Computed values

When tetragonal CoF₃ (P4₂/mnm) is calculated with r²SCANh, the volume per atom is 11.9 Å³/atom. As measured, CoF3 (R-3c) has a volume of 12.09 Å³/atom (diffraction).

We ran r²SCAN+rVV10 on VCl2 (Pnnm) and found that its volume per atom is 20.4 Å³/atom.

We ran PBE on cubic Li₃VS₄ (P4̄3m) and found that its volume per atom is 26.5 Å³/atom.

We ran r²SCAN on tetragonal Fe₆ZnInH₂ (P4/mmm) and found that its volume per atom is 10.6 Å³/atom.

When cubic Na₂NiCl₆ (Fm3̄m) is calculated with r²SCAN+rVV10, the volume per atom is 21.8 Å³/atom.

We ran r²SCANh on monoclinic KLaAlF₇ (P2₁/c) (spin polarization neglected) and found that its volume per atom is 13.7 Å³/atom.

When tetragonal UBiPo (I4/mmm) is calculated with r²SCAN+rVV10, the volume per atom is 31.9 Å³/atom.

We ran PBE on trigonal Nb₆Ni₇Ga₆ (P3m1) and found that its volume per atom is 15.4 Å³/atom.